Calculated properties

At the HSE level, TlSnBr3 (R3c) shows a calculated widest gap near the Fermi level of 1.923 eV and a calculated gap between filled and empty levels of 1.923 eV.
According to GW (G₀W₀@r2SCAN), YHBrI (P6_3mc) has a calculated widest gap near the Fermi level of 4.840 eV and a calculated gap between filled and empty levels of 4.840 eV.
According to HSE, a neutral O interstitial in Cd2Zn6S5Te3 (P3m1) (48-atom cell) has a calculated widest gap near the Fermi level of 1.167 eV and a calculated gap between filled and empty levels of 1.167 eV.
According to HISS+SOC, a neutral Se vacancy defect (next to 4 Hg) in Hg3Zn3S4Se2 (Cm) (supercell of 36 atoms) has a calculated widest gap near the Fermi level of 2.327 eV and a calculated gap between filled and empty levels of 2.327 eV.
At the r2SCAN+D3(BJ) level, In2Al2PSb3 (P1) shows a calculated widest gap near the Fermi level of 0.657 eV and a calculated gap between filled and empty levels of 0.657 eV.
At the DSH level, Na3Ca3InP4 (P6_3mc) shows a calculated widest gap near the Fermi level of 2.015 eV and a calculated gap between filled and empty levels of 2.015 eV.
According to r²SCAN, BaZnCO3F2 (P6_3/m) has a calculated widest gap near the Fermi level of 5.786 eV and a calculated gap between filled and empty levels of 5.786 eV.
According to DD-r2SCANH, CdZnSe2 (Pmn2_1) has a calculated widest gap near the Fermi level of 2.012 eV and a calculated gap between filled and empty levels of 2.012 eV. Experiment gives CdZnSe2 (alloy, F-43m) a band gap of 2.1 eV (experimental value quoted from Adachi's 2009 compilation).